DFT results

When chalcopyrite CuBSe₂ (pressure: 3 GPa) is calculated with MS-PBEl, the calculated Eg is 1.58 eV.
When CdAgSbS₄ [C2, No. 5] (C2 atomic arrangement) is calculated with r2SCAN+D3(BJ), the calculated Eg is 0.70 eV.
We ran AM05 on titanium niobium vanadium oxide (Ti₂NbVO₈) [P2/m, No. 10] (+1.5% biaxial strain parallel to (001)) and found that its calculated Eg is 0.00 eV.
When CsRb3Cd4O2Te4 [P1] is calculated with r²SCAN, the calculated Eg is 1.93 eV.
We ran r²SCAN on Ru2Hf2C3 [C2/m] (on the lattice of Cr2Hf2C3) and found that its calculated Eg is 0.00 eV.
When Sr4MgZn3 [I4/mmm] is calculated with r2SCAN-L, the calculated Eg is 0.00 eV.
We ran rVV10 on C₂₆H₁₀F₄S₄ [P2₁/c, No. 14] (pressure: 1 GPa) and found that its calculated Eg is 1.83 eV.
We ran r²SCAN on In₃KSb₂Te₂ [P4̄m2, No. 115] and found that its calculated Eg is 0.42 eV.
We ran HSE on monoclinic wolframite-type CuWO4 [P2/c] (remark: not the ground state) and found that its calculated Eg is 3.07 eV. Experimentally, CuWO4 (triclinic, wolframite-related, P-1) has a band gap of 2.3 eV (300 K, optical absorption).
When Cs3Na6SbAs2O12 [I222] (+4.5% shear strain between [010] and [001]) is calculated with GGA-PBEsol, the calculated Eg is 2.86 eV.
We ran HISS+SOC on cadmium monosulfide [P3m1, No. 156] and found that its calculated Eg is 2.57 eV. Experiment gives CdS (phase not stated) a band gap of 2.4 eV (bulk macrocrystals).
We ran GGA-PBEsol on calcium silver arsenide (CaAgAs) [P6₃mc, No. 186] (remark: doubtful: the gap is so narrow that the bands may be crossed or inverted) and found that its calculated Eg is 0.11 eV.